Computed values

cubic KTl2AlF6 (space group #225)
functional: an optimally tuned hybrid (PBE-based)
tuned share of exact exchange at short range: 62.9 %
spread of the Wannier function that it's tuned on: 1.96 Å²

tetragonal BeP2O6 (beryllium metaphosphate) (space group #122)
functional: r2SCAN
formation energy: -2.50 eV per atom

tetragonal Li2S2 (lithium disulfide) (space group #140)
functional: HSE06
net magnetic moment: 0.00 μB per atom

Cu3Ir4O12 (space group Im-3)
functional: r2SCAN
remark: the magnetic order is undecided
largest atomic moment: 0.43 μB
magnetisation: 0.30 T
size of the spin polarisation at Fermi level: 9 %
lead of parallel spins over the best other order: 0.0 meV per magnetic atom

orthorhombic Li2HgSI2 (space group #36)
functional: r2SCAN+rVV10
formation energy: -0.99 eV per atom

monoclinic KV2O5 (space group #9)
functional: r2SCAN
theoretical band gap: 1.33 eV

rhombohedral NiCl3 (nickel trichloride) (space group #167)
functional: PBE
net magnetic moment: 0.25 μB per atom

K9Pb (space group R-3)
functional: r2SCAN
density: 1.35 g/cm³
energy above competing phases: 35 meV/atom
cohesive energy: 1.09 eV/atom
states at Fermi level: 0.43 per eV per atom

tetragonal PbF4 (lead tetrafluoride) (space group #139)
functional: HSE06
volume: 15.9 Å³ per atom
measured: volume = 14.48 Å³/atom (diffraction)

monoclinic MgSi(PO4)2 (space group #5), without spin polarization
functional: r2SCAN
density: 2.40 g/cm³
cohesive energy: 5.64 eV/atom

SrBe2(PO4)2 (space group P-3)
functional: r2SCAN
formation energy: -2.92 eV per atom

Ag2Se (space group Pnma)
functional: r2SCAN+rVV10
bulk modulus: 74 GPa

CsMgNbO4 (space group F-43m)
functional: GW (G₀W₀@r2SCAN)
theoretical band gap: 6.57 eV

monoclinic NiTa2Te2 (space group #10)
functional: PBE
formation energy: -0.26 eV per atom

hexagonal Li3Yb3Sb2As (space group #189)
functional: r2SCAN
bulk modulus: 44 GPa

orthorhombic LuAgOSe (space group #73)
functional: r2SCAN+rVV10
volume: 17.5 Å³ per atom

Tl2CoPtF6 (space group P4/mmm)
functional: r2SCAN+U
net magnetic moment: 0.00 μB per atom

cubic ReMn6Ge (space group #225)
functional: r2SCAN
largest atomic moment: 3.48 μB
magnetisation: 0.00 T
size of the spin polarisation at Fermi level: 0.0 %

tetragonal BaNiC2 (space group #123)
functional: r2SCAN+rVV10
density: 4.37 g/cm³
energy above competing phases: 38 meV/atom
cohesive energy: 5.73 eV/atom
states at Fermi level: 0.13 per eV per atom

ReMn6N2H7 (space group Fm-3m)
functional: r2SCAN+rVV10
volume: 8.8 Å³ per atom

BaRhPF (space group P4/nmm)
functional: PBE
formation energy: -2.06 eV per atom

RbAu4Sn2 (space group I422)
functional: r2SCAN
net magnetic moment: 0.00 μB per atom

theta-iron carbide
functional: r2SCAN
net magnetic moment: 1.75 μB per atom
measured: saturation moment per atom = 1.2 μB (cementite, 291 K, average per Fe atom at 18 C)

rhombohedral Li7N2Br (space group #166)
functional: r2SCAN+rVV10
formation energy: -0.72 eV per atom